Calculated properties

Crystal & Symmetry & Case & Theory & Remark & Result & lab value \\
\hline
tetragonal Ba1 Ir1 O4 Rb2 & P$\bar{4}$m2, No. 115 & - & r²SCAN & doubtful & hole effective mass (harmonic mean over directions) 4.729 mₑ & - \\
monoclinic C$_{28}$H$_{32}$CdO$_{9}$ & C2, No. 5 & - & DD-r2SCANH & - & computed E$_{g}$ 5.4 eV & - \\
rhombohedral C2 Mg1 Ni1 O6 & R$\bar{3}$, No. 148 & - & r²SCAN & doubtful & hole effective mass (harmonic mean over directions) 2.880 mₑ & - \\
hexagonal Ba5 Zn6 & P$\bar{6}$m2, No. 187 & - & PBEsol & - & bulk elastic modulus 26 GPa & - \\
trigonal Al1 As2 In3 P2 & P3m1, No. 156 & - & PBEsol+D3(BJ) & - & ΔH$_{f}$ -0.2 eV atom⁻¹ & - \\
monoclinic As5 B6 Sb1 & Cm, No. 8 & (001) in-plane biaxial strain of -2% & GFN1-xTB (tight binding) & - & hole effective mass (harmonic mean over directions) 0.204 mₑ; total energy per atom referenced to zero strain 11.31 meV/atom; mean in-plane stress (negative in compression) -6.893 GPa & - \\
orthorhombic As4 Cd1 Mg1 Si2 & Aem2, No. 39 & - & r²SCAN & - & ΔH$_{f}$ -0.3 eV atom⁻¹ & - \\
monoclinic ordered Pt$_{2}$Al$_{2.5}$In$_{0.5}$ & Cm, No. 8 & - & PET-OMAD-S (machine-learned potential) & - & mean atomic volume 17 Å3/atom & - \\
hexagonal Bi1 Cu1 O2 & P6$_{3}$/mmc, No. 194 & - & HSE06 & - & mean atomic volume 17 Å3/atom & - \\
C5H11NO2 & P21/c & - & r2SCAN+D3(BJ)-ATM & doubtful & hole effective mass (harmonic mean over directions) 5.442 mₑ & - \\
rhombohedral ordered In$_{0.25}$Ga$_{0.75}$Te & R3m, No. 160 & - & HSE06+D3 & - & density 5.364 g/cc; mean nearest-neighbor separation 2.620 Å; a 4.146 Å; lattice constant c 52.04 Å; ⟨d⟩ from the Te site to its 3 NNs 2.716 Å & - \\
tetragonal At2 Mg1 & I$\bar{4}$2d, No. 122 & - & HISS & - & softest optical mode frequency at q = 0 (negative if unstable) 23.94 cm⁻¹ & - \\
tetragonal Mn8 Zn1 & I4/mmm, No. 139 & - & PBEsol & doubtful & average DOS within approximately ±0.2 eV of the Fermi level 1.464 states/eV per atom; largest single-site spin moment (m$_{max}$) 1.351 μB & - \\
monoclinic Cd1 Na2 S3 Se1 Si1 & Cm, No. 8 & - & PET-OMat-S (machine-learned potential) & - & mean atomic volume 22 Å3/atom & - \\
triclinic Ge1 Se3 Tl2 & P$\bar{1}$, No. 2 & - & WC & - & computed smallest valence-to-conduction band gap at the same k-point 1.308 eV & band gap = 1.7 eV (triclinic) \\
rhombohedral Cu1 Sc1 Se1 Te1 & R3m, No. 160 & - & PBEsol & - & mean atomic volume 26 Å3/atom & - \\
rhombohedral Fe6 Ge4 Sc1 & R$\bar{3}$m, No. 166 & parallel (FM) spin order & HSE06 & - & magnetization M 1.5 μ_B/atom & - \\
nitronium nitrate (N2O5) & P63/mmc & at 0.5 GPa & AM05 & - & computed smallest valence-to-conduction band gap at the same k-point 1.184 eV & - \\
trigonal Mo2 S7 Ta2 Te1 & P3m1, No. 156 & ε_[1$\bar{1}$00] = +1%, uniaxial & r2SCAN+D3(BJ) & - & a 3.313 Å; lattice constant c 24.95 Å; density 6.381 g/cc; mean nearest-neighbor separation 2.463 Å; shortest Mo–neighbor distance in the first coordination shell 2.405 Å; largest Mo–ligand distance in the first coordination shell 2.708 Å & - \\
hexagonal O1 Sc2 Ti1 & P6$_{3}$/mmc, No. 194 & in the Sc$_{2}$ZrO lattice & LDA & - & average DOS within approximately ±0.2 eV of the Fermi level 0.946 states/eV per atom & - \\
Ta3Sb4 & I4/mmm & - & r²SCAN & - & average DOS within approximately ±0.2 eV of the Fermi level 0.425 states/eV per atom & - \\
hexagonal Cu3 V1 & P6$_{3}$/mmc, No. 194 & - & PBEsol+DMFT & not the ground state & max. long-lived d moment (PM state) 2.458 μB; largest instantaneous d-shell magnetic moment 2.922 μB & - \\
monoclinic Al2 B6 Cr6 Ga1 & C2/m, No. 12 & (100) in-plane biaxial strain of +2% & r²SCAN & - & largest Al–ligand distance in the first coordination shell 2.297 Å; lattice strain perpendicular to the (100) planes -0.818 % & - \\
TiS2 & P63/mmc & - & r2SCAN+D3(BJ) & - & mean atomic volume 19 Å3/atom & TiS2 (C2/m): volume = 39.12 Å³/atom (diffraction) \\
cubic ordered VSi$_{0.5}$Ge$_{0.5}$ & Fm$\bar{3}$m, No. 225 & P = 12 GPa & PBEsol & - & average DOS within approximately ±0.2 eV of the Fermi level 1.037 states/eV per atom; avg. Fermi velocity v$_{F}$ 3.279 10⁵ m/s & - \\
tetragonal Be1 Hg1 Se4 Si1 & I$\bar{4}$, No. 82 & - & HSE06 & - & CBM effective mass 0.18 mₑ & - \\
Sc4Hf2TlIn & P4/mmm & +1.5% biaxial strain in the (001) plane, other dimensions held & PBEsol & - & average DOS within approximately ±0.4 eV of the Fermi level 1.029 states/eV per atom; total energy per atom referenced to zero strain 5.343 meV/atom; mean in-plane stress (negative in compression) 2.388 GPa & - \\
tetragonal Cd4 S2 Se1 Te1 & P$\bar{4}$m2, No. 115 & - & PET-OMAD-S (machine-learned potential) & - & bulk elastic modulus 52 GPa & - \\
cubic Ag1 La2 Si1 & Fm$\bar{3}$m, No. 225 & - & PBEsol & - & c$_{44}$ 27.25 GPa; Poisson's ratio (Voigt–Reuss–Hill average) 0.359; polycrystalline P-wave velocity 3.665 km s⁻¹; transverse acoustic velocity v$_{T}$ in polycrystalline form 1.718 km s⁻¹; elastic Debye temperature θ$_{D}$ 195.8 K & - \\
MgY2Se4 & I-4 & - & PBEsol & - & c$_{11}$ 18.44 GPa; c$_{12}$ 19.71 GPa; c$_{13}$ 16.29 GPa; c$_{33}$ 28.68 GPa; c$_{44}$ 6.77 GPa & - \\
Y4CdAuZn2 & Pmm2 & - & SevenNet-0 (machine-learned potential) & - & mean atomic volume 24 Å3/atom & - \\
rhombohedral Cr1 N4 Nb1 Ti2 & R3m, No. 160 & - & TASK & - & magnetization M 0.3 μ_B/atom & - \\